Relaxed structures from a DFT study of Ge on Se's site in InSe (R3m)

They can include metastable forms and reference structures, such as a clean host or a free molecule. Learned potentials proposed many of the starting structures, and made any amorphous part.

A periodic cell (GeIn24Se23, charge +2), relaxed in r2SCAN+rVV10 with forces of up to 0.17 eV/Å left:
48
Lattice="-8.0384 2.3205 -8.4174 -2.0096 -8.1217 -8.4174 -10.048 1.1602 8.4174" pbc="T T T"
In -10.012 -5.856 -14.235
Se -10.053 -3.603 -12.764
Ge -10.252 -5.352 -10.633
Se -5.879 -5.885 -9.71
Se -8.066 -2.424 -9.628
Se -12.092 -2.292 -9.613
In -8.185 -5.001 -8.759
In -12.09 -4.773 -8.623
In -16.169 -4.609 -8.383
In -10.034 -1.165 -8.403
In -6.035 -1.182 -8.437
In -8.067 -4.72 -5.871
In -12.044 -4.672 -5.756
In -16.091 -4.623 -5.583
In -4.066 -4.631 -5.58
In -18.034 -1.154 -5.563
In -14.061 -1.161 -5.608
In -10.004 -1.16 -5.599
In -6.02 -1.166 -5.627
In -11.983 2.307 -5.588
Se -8.009 -2.442 -4.47
Se -14.035 -5.778 -4.389
Se -6.094 -5.798 -4.397
Se -10.039 -5.696 -4.358
Se -12.036 -2.363 -4.428
Se -16.055 -2.315 -4.291
Se -4.025 -2.322 -4.317
Se -14.001 1.143 -4.321
Se -9.897 1.197 -4.289
Se -6.086 1.173 -4.347
Se -12.008 -4.574 -1.292
Se -8.074 -4.606 -1.252
Se -2.014 -1.22 -1.347
Se -16.078 2.292 -1.323
Se -12.231 2.313 -1.283
Se -14.053 -1.192 -1.249
Se -6.059 -1.063 -1.203
Se -9.957 -1.013 -1.155
In -14.028 -3.49 0.027
In -10.041 -3.423 0.026
In -6.094 -3.438 0.028
In -12.095 0.029 0.03
In -3.935 -0.046 0.017
In -7.96 0.137 0.18
In -12.078 -0.002 2.817
In -8.008 0.059 3.002
Se -10.053 -1.161 4.11
In -10.058 1.163 8.245

A periodic cell (GeIn24Se23, charge +2, atomic moments summing to 1.2 μB), relaxed in r2SCAN+rVV10:
48
Lattice="-8.0384 2.3205 -8.4174 -2.0096 -8.1217 -8.4174 -10.048 1.1602 8.4174" pbc="T T T"
In -9.915 -5.764 -14.229
Se -10.045 -3.542 -12.81
Ge -11.281 -6.03 -10.609
Se -8.076 -2.343 -9.687
Se -6.237 -5.716 -9.641
Se -12.05 -2.298 -9.633
In -4.093 -4.626 -8.47
In -10.031 -1.069 -8.481
In -8.39 -4.668 -8.381
In -16.012 -4.618 -8.419
In -11.64 -4.416 -8.095
In -4.011 -4.652 -5.669
In -10.03 -1.264 -5.687
In -6.003 -1.182 -5.656
In -15.994 -4.662 -5.606
In -18.052 -1.192 -5.617
In -14.053 -1.137 -5.622
In -8.053 -4.651 -5.543
In -11.998 -4.607 -5.326
Se -9.979 1.186 -4.576
Se -5.997 -5.813 -4.365
Se -16.034 -2.344 -4.356
Se -14.065 1.203 -4.405
Se -6.007 1.162 -4.417
Se -14.054 -5.856 -4.3
Se -4.023 -2.359 -4.349
Se -8.018 -2.302 -4.348
Se -12.038 -2.21 -4.263
Se -9.991 -5.839 -4.2
Se -7.999 -4.659 -1.293
Se -12.088 -4.605 -1.333
Se -10.017 -1.238 -1.253
Se -14.027 -1.134 -1.302
Se -6.085 -1.093 -1.285
Se -2.009 -1.106 -1.348
Se -15.958 2.291 -1.317
Se -11.599 2.315 -1.054
In -11.996 -6.95 -0.165
In -4.037 0.046 -0.085
In -8.088 0.228 -0.116
In -10.05 -3.562 0
In -6.054 -3.422 0.007
In -16.064 -0.037 -0.033
In -12.001 -0.114 0.055
In -4.074 0.057 2.699
In -12.038 -0.061 2.837
In -8.045 0.069 2.753
Se -9.978 -1.19 4.053

A periodic cell (GeIn24Se23, charge +1, atomic moments summing to 0.6 μB), relaxed in r2SCAN+rVV10 with forces of up to 0.18 eV/Å left:
48
Lattice="-8.0384 2.3205 -8.4174 -2.0096 -8.1217 -8.4174 -10.048 1.1602 8.4174" pbc="T T T"
In -10.07 -5.825 -14.117
Se -10.045 -3.572 -12.717
Ge -9.995 -5.689 -10.073
Se -5.866 -5.836 -9.714
Se -12.069 -2.331 -9.703
Se -7.978 -2.261 -9.678
In -12.083 -4.771 -8.603
In -8.006 -4.718 -8.646
In -10.045 -1.179 -8.45
In -16.129 -4.632 -8.385
In -12.06 -4.661 -5.756
In -8.013 -4.655 -5.8
In -14.067 -1.178 -5.654
In -10.042 -1.163 -5.65
In -12.031 2.297 -5.655
In -4.002 -4.655 -5.582
In -16.1 -4.642 -5.581
In -18.093 -1.196 -5.587
In -6.021 -1.14 -5.585
Se -10.029 -5.768 -4.471
Se -14.038 -5.804 -4.401
Se -6.059 -5.814 -4.412
Se -12.051 -2.365 -4.426
Se -8.037 -2.38 -4.427
Se -14.08 1.156 -4.423
Se -16.06 -2.318 -4.334
Se -4.004 -2.322 -4.341
Se -10.02 1.148 -4.341
Se -6.095 1.19 -4.3
Se -12.023 -4.644 -1.294
Se -8.055 -4.647 -1.263
Se -10.079 -1.199 -1.274
Se -2.016 -1.196 -1.33
Se -6.046 -1.144 -1.281
Se -16.079 2.333 -1.296
Se -12.195 2.297 -1.315
Se -14.084 -1.184 -1.25
In -8.093 0.111 -0.114
In -13.996 -3.491 0.032
In -10.052 -3.506 0.023
In -6.046 -3.482 -0.019
In -16.048 0.048 0.028
In -12.079 -0.006 -0.026
In -3.997 -0.025 -0.038
In -8.032 0.026 2.728
In -12.068 -0.01 2.765
Se -10.023 -1.154 4.008
In -10.073 1.143 8.345

A periodic cell (GeIn24Se23, charge +1, atomic moments summing to 1.7 μB), relaxed in r2SCAN+rVV10 with forces of up to 0.17 eV/Å left:
48
Lattice="-8.0384 2.3205 -8.4174 -2.0096 -8.1217 -8.4174 -10.048 1.1602 8.4174" pbc="T T T"
In -10.049 -5.809 -14.167
Se -10.045 -3.533 -12.808
Ge -10.033 -5.799 -10.351
Se -6.045 -5.81 -9.693
Se -12.053 -2.34 -9.681
Se -8.054 -2.342 -9.688
In -11.943 -4.716 -8.469
In -8.137 -4.708 -8.458
In -16.077 -4.648 -8.429
In -10.052 -1.146 -8.442
In -12.029 -4.663 -5.643
In -8.084 -4.682 -5.628
In -16.075 -4.64 -5.632
In -4.025 -4.641 -5.647
In -14.066 -1.173 -5.641
In -6.027 -1.177 -5.639
In -10.042 -1.15 -5.643
Se -14.056 -5.811 -4.39
Se -6.038 -5.811 -4.396
Se -16.071 -2.327 -4.358
Se -12.044 -2.332 -4.388
Se -8.042 -2.349 -4.395
Se -4.018 -2.332 -4.364
Se -14.059 1.155 -4.393
Se -9.992 1.183 -4.355
Se -6.069 1.17 -4.381
Se -10.057 -5.826 -4.321
Se -8.044 -4.652 -1.289
Se -12.058 -4.622 -1.317
Se -14.068 -1.164 -1.294
Se -10.035 -1.151 -1.28
Se -6.037 -1.158 -1.268
Se -2.017 -1.173 -1.338
Se -16.055 2.299 -1.309
Se -12.042 2.321 -1.268
In -8.043 0.135 -0.062
In -14.071 -3.481 -0.028
In -10.047 -3.484 -0.023
In -6.048 -3.496 -0.008
In -16.075 -0.014 -0.023
In -12.059 -0.009 -0.022
In -4.003 -0.017 -0.03
In -10.034 -3.492 2.776
In -12.061 -0.019 2.768
In -8.034 0.011 2.765
In -4.001 -0.015 2.768
Se -10.032 -1.171 4.033
In -10.047 1.155 8.308
